{"compound": "monoclinic Rb2GeSe3", "space_group": "C2/m", "system": "-2.4% [001] uniaxial strain", "method": "CHGNet 0.3.0 (machine-learned potential)", "volume [Å³/atom]": 36, "observed": "unstrained Rb2GeSe3 (C2/m): volume 33.99 Å³/atom (diffraction)"}
{"compound": "monoclinic ordered Sn0.75Si0.75Ge0.5C", "space_group": "Cm", "system": "(001) plane strained biaxially by +2%", "method": "GGA-PBE", "density of states within about 0.4 eV of the Fermi level [states/eV per atom]": 0.117}
{"compound": "monoclinic TiHf2NbO8", "space_group": "P2", "system": "+0.75% [010] uniaxial strain", "method": "vdW-DF-cx", "largest spin moment on one atom [μB]": 0.408}
{"compound": "orthorhombic InAgO", "space_group": "Pma2", "method": "optB88-vdW", "formation energy [eV/atom]": -0.5}
{"compound": "tetragonal LaZnPO", "space_group": "P4/nmm", "system": "(100) plane strained biaxially by -0.5%", "method": "PET-OMAD-S (machine-learned potential)", "lowest optical phonon at the zone centre (negative if imaginary) [cm⁻¹]": 45.59}
{"compound": "tetragonal SbO2", "space_group": "I4_1/amd", "method": "LAK", "formation energy [eV/atom]": -1.3, "observed": "Sb2O4 (phase not stated): formation enthalpy -213 kcal/mol (298 K)"}
{"compound": "rhombohedral In2BAl2As5", "space_group": "R3m", "method": "PET-MAD-S 1.6 (machine-learned potential)", "shear modulus (Hill average) [GPa]": 33.97, "Young's modulus (Hill average) [GPa]": 87.19, "elastic constant C11 [GPa]": 107.3, "elastic constant C12 [GPa]": 45.46, "elastic constant C13 [GPa]": 37.57, "elastic constant C33 [GPa]": 151.8}
{"compound": "monoclinic Pb3C2Ge", "space_group": "Pm", "method": "GGA-PBE", "volume [Å³/atom]": 24}
{"compound": "tetragonal Fe4Co3Ni", "space_group": "P4/mmm", "system": "P4/mmm configuration, 50% heteroatomic pairs", "method": "EAM (force field)", "energy relative to the Im-3m order [meV/atom]": 0.153}
{"compound": "NaH2PO3Te", "space_group": "Cm", "method": "GGA-PBEsol", "remark": "without LO-TO splitting", "highest zone-center phonon [cm-1]": 2392}
{"compound": "orthorhombic Ti3SiO8", "space_group": "Cmmm", "system": "shear strain of +3.6% between the [010] and [100] directions", "method": "HSE", "calculated band gap [eV]": 3.2}
{"compound": "WMo2VS8", "space_group": "Imm2", "system": "+0.75% shear strain between [001] and [010]", "method": "r²SCAN+D3(BJ)", "mean distance to the nearest neighbour [Å]": 2.378, "shortest distance from W to its first shell of neighbours [Å]": 2.376, "longest distance from W to its first shell of neighbours [Å]": 2.395}